{"compound": "Ge2CdZnO4", "space_group": "Pm", "method": "MACE-MPA-0 (machine-learned potential)", "mean atomic volume [Å3/atom]": 15.0}
{"compound": "NiPd3", "space_group": "Pm-3m", "method": "EAM (force field)", "mean atomic volume [Å3/atom]": 14.0}
{"compound": "gamma-pentaniobium trisilicide", "experimental value": "Nb5Si3 (I4/mcm): volume 16.03 Å³/atom (diffraction)", "method": "DFT (PBEsol)", "mean atomic volume [Å3/atom]": 15.9}
{"compound": "ordered Hf0.25Zr0.25Ti0.5Ge0.5Si1.5", "space_group": "C2", "method": "DFT (PBEsol)", "mean atomic volume [Å3/atom]": 15.3}
{"compound": "rocksalt lead(II) telluride", "space_group": "Fm-3m", "experimental value": "volume 33.73 Å³/atom (diffraction)", "method": "SevenNet-0 (machine-learned potential)", "mean atomic volume [Å3/atom]": 35.4}
{"compound": "NbSi4TiW2", "space_group": "Pmm2", "method": "BLYP", "remark": "doubtful: it relaxed to a cell whose proportions differ from the given one's by over 8%", "mean atomic volume [Å3/atom]": 16.1}
{"compound": "ordered Hf0.75Zr0.25O2", "space_group": "I-42m", "system": "uniaxially strained by -1% along [001]", "method": "PET-MAD-S 1.6 (machine-learned potential)", "mean atomic volume [Å3/atom]": 11.1}
{"compound": "AuNi", "space_group": "R-3m", "method": "MACE-MPA-0 (machine-learned potential)", "mean atomic volume [Å3/atom]": 14.8}
{"compound": "Cd5HgS6", "space_group": "Cm", "system": "+1% (001) biaxial strain", "method": "PET-OMat-S+D3(BJ) (machine-learned potential)", "mean atomic volume [Å3/atom]": 25.6}
{"compound": "fluorite iridium dioxide", "experimental value": "IrO2 (P42/mnm): volume 10.68 Å³/atom (diffraction)", "method": "DFT (PBE)", "mean atomic volume [Å3/atom]": 10.1}
{"compound": "AlBN2", "space_group": "Cm", "method": "DFT (PBE)", "mean atomic volume [Å3/atom]": 8.8}
{"compound": "NbS8W3", "space_group": "Pmm2", "method": "optB88-vdW", "mean atomic volume [Å3/atom]": 18.8}
{"compound": "CdSnTe2", "space_group": "P-6m2", "system": "pressurized to 4 GPa", "method": "rev-vdW-DF2", "mean atomic volume [Å3/atom]": 32.3}
{"compound": "ZnIn2S4 (ZIS)", "space_group": "Fd-3m", "experimental value": "volume 21.21 Å³/atom (diffraction)", "method": "PET-OMAD-S (machine-learned potential)", "mean atomic volume [Å3/atom]": 21.2}
{"compound": "Ca3NiTa2O9", "space_group": "P-3m1", "method": "PBE+U", "mean atomic volume [Å3/atom]": 12.6}
{"compound": "O12Si3Sn2Ti", "space_group": "P2", "system": "+2% (100) biaxial strain", "method": "PET-MAD-S 1.6 (machine-learned potential)", "mean atomic volume [Å3/atom]": 15.7}
{"compound": "diamond-cubic germanium", "space_group": "Fd-3m", "experimental value": "volume 22.63 Å³/atom (diffraction)", "method": "GFN1-xTB (tight binding)", "mean atomic volume [Å3/atom]": 24.4}
{"compound": "A15 vanadium-gallium", "system": "pressurized to 4 GPa", "method": "MACE-MPA-0 (machine-learned potential)", "mean atomic volume [Å3/atom]": 13.2}
{"compound": "Ni3PtSi4", "space_group": "Pm", "method": "DFT (r2SCAN)", "mean atomic volume [Å3/atom]": 12.7}
{"compound": "Au2Na", "space_group": "Fd-3m", "system": "-0.5% (001) biaxial strain", "experimental value": "unstrained Au2Na (Fd-3m): volume 20.16 Å³/atom (diffraction)", "method": "DFT (PBEsol)", "mean atomic volume [Å3/atom]": 20.1}
{"compound": "ZrTi2N3", "space_group": "P-3m1", "method": "PET-OMat-S (machine-learned potential)", "mean atomic volume [Å3/atom]": 10.5}
{"compound": "O6SrTiY2", "space_group": "R32", "method": "MACE-MPA-0 (machine-learned potential)", "mean atomic volume [Å3/atom]": 15.4}
{"compound": "BiGaIn3P3", "space_group": "Pmm2", "method": "PET-MAD-S 1.6 (machine-learned potential)", "mean atomic volume [Å3/atom]": 26.7}
{"compound": "P2-sodium cobalt oxide", "method": "DFT (PBE)", "mean atomic volume [Å3/atom]": 9.8}
{"compound": "PtSi4TiZr2", "space_group": "Pm", "system": "-1% (100) biaxial strain", "method": "DFT (r2SCAN)", "mean atomic volume [Å3/atom]": 16.0}
{"compound": "O5SnW", "space_group": "I4mm", "method": "DFT (r2SCAN)", "mean atomic volume [Å3/atom]": 18.5}
{"compound": "As2Ga3P", "space_group": "P3m1", "method": "PET-OMAD-S (machine-learned potential)", "mean atomic volume [Å3/atom]": 21.8}
{"compound": "C4HfY", "space_group": "Pmmm", "system": "+0.5% (001) biaxial strain", "method": "PET-OMat-S (machine-learned potential)", "mean atomic volume [Å3/atom]": 10.6}
{"compound": "GaAlNAs", "space_group": "Pmm2", "system": "+1.5% biaxial strain in the (001) plane", "method": "DFT (PBE)", "mean atomic volume [Å3/atom]": 16.8}
{"compound": "Ge2SSe", "space_group": "R3m", "method": "MACE-MPA-0 (machine-learned potential)", "mean atomic volume [Å3/atom]": 22.3}
{"compound": "GaAlAsBi", "space_group": "I212121", "system": "-1% biaxial strain in the (001) plane", "method": "MACE-MPA-0 (machine-learned potential)", "mean atomic volume [Å3/atom]": 27.8}
{"compound": "C2MnV", "space_group": "P-6m2", "system": "uniaxially strained by -2% along [0001]", "method": "DFT (PBEsol)", "mean atomic volume [Å3/atom]": 8.2}